Al1 B1 Ga1 P3 (space group C2221, No. 20) | DFT-PBEsol | average volume per atom 16.9 Å³ per atom
Rb2SnZn2Te4 (space group C2/m) | hybrid DFT (HSE06) | average volume per atom 34.8 Å³ per atom
Ba1 Cl1 F5 Si1 (space group I4mm, No. 107) | PET-MAD-S 1.6+D3(BJ) (machine-learned potential) | average volume per atom 21.3 Å³ per atom
HfNBr (space group Pmmn) | vdW-DF2 | average volume per atom 22.7 Å³ per atom; vs experimental value: volume = 21.12 Å³/atom (diffraction)
Rb2NaLiTe2 (space group P-4m2) | SevenNet-l3i5 (machine-learned potential) | average volume per atom 36.0 Å³ per atom
chalcopyrite MgSiN2 (space group I-42d) | PET-OMAD-S (machine-learned potential) | average volume per atom 10.6 Å³ per atom
Al1 Ga5 N6 (space group Cmmm, No. 65), (001)-plane biaxial strain: -1% | GFN1-xTB (tight binding) | average volume per atom 10.7 Å³ per atom
ordered Cs0.5Na0.5MgBi (space group P4mm, No. 99) | DFT-PBEsol | average volume per atom 35.2 Å³ per atom